Crystal & Symmetry & Case & Functional & Remark & Result & experimental value \\
\hline
Hg2SSe & P3m1 & - & PET-MAD-S 1.6 (machine-learned potential) & without LO-TO splitting & highest zone-center phonon 262 cm⁻¹ & - \\
LuYAg$_6$ & R$\bar{3}$m, rhombohedral & - & WC & - & density of states within about 0.2 eV of the Fermi level 0.554 states/eV per atom & - \\
ordered HfSn$_{0.5}$Si$_{0.5}$O$_4$ & I$\bar{4}$m2, tetragonal & +3% biaxial strain in the (001) plane & DFT-LDA & - & electron effective mass 0.57 electron masses & - \\
cooperite (platinum(II) sulfide) & - & -2% biaxial strain in the (001) plane & SevenNet-0 (machine-learned potential) & - & volume 18.7 Å³ per atom & unstrained PtS (P42/mmc): volume = 18.36 Å³/atom (diffraction) \\
BaPbTi2O6 & Pmm2 & - & MACE-MPA-0 (machine-learned potential) & doubtful: it relaxed to a cell whose proportions differ from the given one's by over 8% & volume 13.9 Å³ per atom & - \\
ordered LiTa$_{0.5}$Nb$_{0.5}$O$_3$ & C2, monoclinic & - & revPBE & doubtful: it includes the strain energy of another functional's geometry & formation energy -2.47 eV per atom & - \\
2H-tin disulfide & P$\bar{3}$m1, trigonal & -0.8% biaxial strain in the (0001) plane & PBE+D3(BJ) & - & energy relative to the unstrained cell 1.399 meV/atom; mean in-plane stress, positive in tension -1.212 GPa & - \\
BaVBi$_2$ & I4/mmm, tetragonal & - & DFT-LDA & doubtful: it includes the strain energy of another functional's geometry & formation energy -0.23 eV per atom & - \\
PdNi$_7$Si$_8$ & Pm, monoclinic & +0.5% biaxial strain in the (010) plane & DFT (PBE) & - & density of states within about 0.4 eV of the Fermi level 0.306 states/eV per atom; energy relative to the unstrained cell 0.078 meV/atom; mean in-plane stress, positive in tension 0.279 GPa & - \\
α-Ti$_3$C$_2$Si & - & +1.6% biaxial strain in the (0001) plane & DFT (PBE) & - & density of states within about 0.4 eV of the Fermi level 0.318 states/eV per atom; energy relative to the unstrained cell 6.401 meV/atom; mean in-plane stress, positive in tension 6.015 GPa & - \\
K2TaNbO6 & Pm & -2.25% biaxial strain in the (001) plane, other dimensions held & PET-MAD-S 1.6 (machine-learned potential) & without LO-TO splitting & highest zone-center phonon 805 cm⁻¹ & - \\
Zn$_3$In$_2$Si$_3$N$_8$ & Pm, monoclinic & -1.5% uniaxial strain along [100] & DFT (PBEsol) & - & electron effective mass 0.22 electron masses & - \\
Sr$_2$Cu$_3$O$_4$Br$_2$ & I4/mmm, tetragonal & -0.5% uniaxial strain along [001] & DFT (PBEsol) & - & volume 18.0 Å³ per atom & unstrained Sr2Cu3O4Br2 (I4/mmm): volume = 18.22 Å³/atom (diffraction) \\
TiGeO$_4$ & F$\bar{4}$3m, cubic & on the lattice of SiGeO4 & DFT (PBE) & doubtful & mean distance to the nearest neighbour 1.673 Å & - \\
chromium vanadate & P$\bar{4}$2$_1$m, tetragonal & +1.2% biaxial strain in the (100) plane & DFT (PBE) & - & volume 10.0 Å³ per atom & unstrained CrVO4 (Cmcm): volume = 11.38 Å³/atom (diffraction) \\
PbZn$_4$S$_5$ & I$\bar{4}$m2, tetragonal & - & MACE-MPA-0 (machine-learned potential) & - & lowest optical phonon at the zone centre (negative if imaginary) 20.39 cm⁻¹ & - \\
TaZrPt$_2$Te$_8$ & P2/m, monoclinic & - & AM05 & doubtful: it relaxed to a cell whose proportions differ from the given one's by over 8% & density of states within about 0.4 eV of the Fermi level 0.591 states/eV per atom & - \\
ordered Hf$_{0.25}$Zr$_{0.75}$O$_2$ & P$\bar{4}$m2, tetragonal & - & r2SCAN meta-GGA & - & formation energy -3.80 eV per atom & - \\
GeCrTe$_3$ & - & 2D slab, +3.2% biaxial strain in its plane & DFT (PBEsol) & - & ionization energy 5.27 eV & - \\
tausonite (STO) & - & +1.5% biaxial strain in the (001) plane, other dimensions held & r2SCAN meta-GGA & - & energy relative to the unstrained cell 7.088 meV/atom; mean in-plane stress, positive in tension 6.298 GPa & - \\
CuZnSn$_2$O$_6$ & R3, rhombohedral & at 8 GPa & DFT (PBE) & - & volume 11.2 Å³ per atom & - \\
RbW$_2$O$_6$ & Fm$\bar{3}$m, cubic & - & PET-OMAD-S (machine-learned potential) & without LO-TO splitting & highest zone-center phonon 912 cm⁻¹ & - \\
In2BAlN4 & Cm & - & PET-MAD-S 1.6 (machine-learned potential) & - & lowest optical phonon at the zone centre (negative if imaginary) -405.1 cm⁻¹ & - \\
ordered Cd$_{0.5}$Zn$_{0.5}$Cl$_2$ & C2/m, monoclinic & - & PBE+D3(BJ) & - & shear modulus (Hill average) 10.72 GPa; Young's modulus (Hill average) 27.72 GPa & - \\